Simulation summary

At the hybrid DFT (HSE06) level, MgNi$_2$Al (space group P4/mmm, #123) shows a calculated E$_{gap}$ of 0.00 eV. At the hybrid DFT (HSE06) level, the (010) facet of ordered InP$_{0.5}$Sb$_{0.5}$ (space group Cm, #8) (6.6-Å-thick slab) shows a calculated E$_{gap}$ of 0.92 eV. According to hybrid DFT (HSE06), the (110) facet of MgCu$_2$In (space group Fm-3m, #225) (8.9-Å-thick slab) has a calculated E$_{gap}$ of 0.00 eV. According to hybrid DFT (HSE06), the (11-20) facet of RbNaHg$_2$Br$_6$ (space group R-3, #148) (14.2-Å-thick slab) (remark: doubtful: the cells may differ in a second way, such as a distortion that only some of them made, so their differences needn't come from the stated change) has a calculated E$_{gap}$ of 3.57 eV. According to DFT (PBEsol), Ta$_3$Fe$_8$Sn (space group R3m, #160) has a calculated E$_{gap}$ of 0.00 eV. According to hybrid DFT (HSE06), the (100) facet of CdZn$_2$STe$_2$ (space group I-4m2, #119) (8.4-Å-thick slab) has a calculated E$_{gap}$ of 2.04 eV. At the DFT (r2SCAN) level, the (10-10) facet of Y$_3$NiAl$_3$Ge$_2$ (space group P-62m, #189) (11.9-Å-thick slab) shows a calculated E$_{gap}$ of 0.00 eV. At the DFT (r2SCAN) level, the (100) facet of CsNa$_2$CuS$_2$ (space group I4/mmm, #139) (4.9-Å-thick slab) shows a calculated E$_{gap}$ of 1.94 eV. At the hybrid DFT (HSE06) level, Fe$_6$IrSn (space group C2/m, #12) shows a calculated E$_{gap}$ of 0.00 eV. According to hybrid DFT (HSE06), MgPb$_2$SSe$_2$ (space group Imm2, #44) has a calculated E$_{gap}$ of 1.00 eV. According to HISS, the (100) facet of MgCu$_2$GeSe$_4$ (space group I-42m, #121) (14.3-Å-thick slab) has a calculated E$_{gap}$ of 1.69 eV. At the DFT (r2SCAN) level, the (010) facet of CuAl$_2$Se$_3$I (space group Cm, #8) (5.8-Å-thick slab) shows a calculated E$_{gap}$ of 0.45 eV. Measurements on bulk TeO2 (amorphous) find an optical gap of 3.79 eV (bulk glass). According to HISS, the (100) facet of gamma-TeO$_2$ (4.3-Å-thick slab) has a calculated E$_{gap}$ of 5.49 eV. In the lab, bulk BeGeN2 (Pmc21) shows a band gap of 4.9 eV (powder, diffuse reflectance). At the hybrid DFT (HSE06) level, the (110) facet of chalcopyrite BeGeN$_2$ (8.9-Å-thick slab) shows a calculated E$_{gap}$ of 3.41 eV. According to DFT (r2SCAN), the (10-11) facet of Au$_3$In$_3$Sn (space group R-3, #148) (13.1-Å-thick slab) has a calculated E$_{gap}$ of 0.00 eV. According to DFT (LDA), the (001) facet of Ba$_2$CoN$_2$ (space group I4/mmm, #139) (6.3-Å-thick slab) has a calculated E$_{gap}$ of 0.00 eV. At the DFT (PBEsol) level, the (110) surface of MnPdAl2 (space group P4/mmm) (8.0 Å film) shows a calculated E$_{gap}$ of 0.00 eV. At the hybrid DFT (HSE06) level, the (110) surface of Sc5CoGa4 (space group P4/mmm) (9.1 Å film) shows a calculated E$_{gap}$ of 0.00 eV. According to optB88-vdW, full-Heusler Ba$_2$AuSb has a calculated E$_{gap}$ of 0.61 eV. At the DFT (PBEsol) level, the (110) facet of HfFePtAl (space group F-43m, #216) (4.4-Å-thick slab) shows a calculated E$_{gap}$ of 0.00 eV. According to hybrid DFT (HSE06), the (11-20) facet of KCdSbCl$_6$ (space group P312, #149) (10.3-Å-thick slab) has a calculated E$_{gap}$ of 4.37 eV. At the HSE06+D3(BJ) level, Al$_2$Sn$_2$Si$_2$O$_{11}$ (space group P-1, #2) shows a calculated E$_{gap}$ of 3.68 eV. At the DFT (r2SCAN) level, Al$_5$InGa$_2$Sb$_4$As$_4$ (space group P1, #1) shows a calculated E$_{gap}$ of 0.32 eV. According to DFT (r2SCAN), Ti$_3$Mo (space group Imma, #74) has a calculated E$_{gap}$ of 0.00 eV. At the hybrid DFT (HSE06) level, the (010) facet of Ba$_2$ThAg$_2$Se$_5$ (space group C2/m, #12) (6.5-Å-thick slab) shows a calculated E$_{gap}$ of 1.74 eV. According to vdW-DF2, K$_4$InBr$_2$Cl$_3$ (space group C2/m, #12) has a calculated E$_{gap}$ of 3.33 eV. At the DFT (r2SCAN) level, the (10-10) surface of FrSnAs (space group P63mc) (14.6 Å film) shows a calculated E$_{gap}$ of 0.00 eV. According to rev-vdW-DF2, Na$_4$InRh$_3$Se$_8$ (space group R-3m, #166) has a calculated E$_{gap}$ of 0.36 eV. At the r²SCANh level, SrBi$_2$HfS$_6$ (space group R3, #146) shows a calculated E$_{gap}$ of 2.43 eV. According to HSE12, Ti$_2$Rh$_3$ (space group I4/mmm, #139) has a calculated E$_{gap}$ of 0.00 eV. According to EV93, Ni$_2$AuZn (space group I4/mmm, #139) has a calculated E$_{gap}$ of 0.00 eV. According to DFT (LDA), a sheet of SbSeCl (space group P3m1, #156) (N = 2 layers) has a calculated E$_{gap}$ of 0.58 eV.